First-principles data

compound	symmetry	system	observed	functional	result
AsLiSr	P-6m2	-	-	optB88-vdW	calculated direct gap Eg,dir 1.001 eV
Ag3As2FrRb2	R-3m	on the lattice of FrRb2Ag3P2	-	DD-r2SCANH	calculated direct gap Eg,dir 2.190 eV
Al3As3InP	Pmm2	at 4 GPa	-	GW (G₀W₀@PBEsol)	calculated direct gap Eg,dir 1.816 eV
SrAl2S4	I422	-	-	GW (G₀W₀@HSE06)	calculated direct gap Eg,dir 5.720 eV
CsH2N	P1	-	-	r²SCAN	calculated direct gap Eg,dir 2.470 eV
RaS2	C2/c	-1.6% biaxial strain in the (001) plane	-	HISS	calculated direct gap Eg,dir 3.353 eV; strain energy Es 2.762 meV atom⁻¹; mean in-plane stress σ∥ (positive = tensile) -0.875 GPa
ScRhZn4	F-43m	+2.4% uniaxial strain along [001], other dimensions held	-	TASK	calculated direct gap Eg,dir 0.695 eV
BCl2F	Cmcm	at 3 GPa	-	RS-DDH	calculated direct gap Eg,dir 8.695 eV
RbKLi2Se2	P4mm	+1.5% biaxial strain in the (110) plane	-	MS1	calculated direct gap Eg,dir 3.067 eV
GaIn3P4	Amm2	-	In0.75Ga0.25P (P63mc): band gap 1.6 eV (nanostructure, 10 K, photoluminescence assigned to band-to-band emission)	HSE06	calculated direct gap Eg,dir 1.423 eV
F5GaIn2	I4mm	+2% uniaxial strain along [110], other dimensions held	-	DD-RSH-CAM	calculated direct gap Eg,dir 4.834 eV
AsNiSc	F-43m	on the lattice of ScPdAs	-	HSE06	calculated direct gap Eg,dir 1.241 eV; max. atomic spin moment ms 0.000 μB
CaCd2Cs2S4	C2/m	-2.4% uniaxial strain along [100]	-	r2SCAN+SOC	calculated direct gap Eg,dir 2.446 eV
B3Ga4P7	R3m	on the lattice of Ga4B3As7	-	r2SCAN+D3(BJ)-ATM	calculated direct gap Eg,dir 0.999 eV
Ca4S2SeTe	Pmmm	-	-	DD-r2SCANH	calculated direct gap Eg,dir 3.388 eV
Ag2BaF8	I422	-	-	HSE06	calculated direct gap Eg,dir 3.960 eV
Pb3Se2Te	P-3m1	-	-	PBEsol	calculated direct gap Eg,dir 0.341 eV
Li2S4SnZn	I-42m	-	Li2S4SnZn (Pc): band gap 2.87 eV (powder, diffuse reflectance)	r2SCAN+D3(BJ)	calculated direct gap Eg,dir 2.288 eV
zinc-blende SZn	F-43m	-1% biaxial strain in the (110) plane	unstrained SZn (cubic, F-43m): band gap 3.68 eV (298 K)	DD-PBE0	calculated direct gap Eg,dir 3.406 eV
Mg2S4TeZn3	R3m	+0.75% biaxial strain in the (0001) plane	-	GW (G₀W₀@r2SCAN)	calculated direct gap Eg,dir 1.750 eV
Se2Te4W3	P-6m2	-2.4% uniaxial strain along [0001]	-	HSE06	calculated direct gap Eg,dir 0.597 eV
CdHg2S3TeZn	Amm2	+4.5% shear strain between [010] and [001]	-	B1WC	calculated direct gap Eg,dir 0.847 eV
monoclinic Cu2GeS3	-	-0.75% biaxial strain in the (001) plane	unstrained Cu2GeS3 (Cc): band gap 1.65 eV (powder, 295 K, quantum-efficiency edge)	vdW-DF-cx	calculated direct gap Eg,dir 0.253 eV
GaIn3N7Sc3	R3m	-1% biaxial strain in the (0001) plane	-	HSE06	calculated direct gap Eg,dir 1.994 eV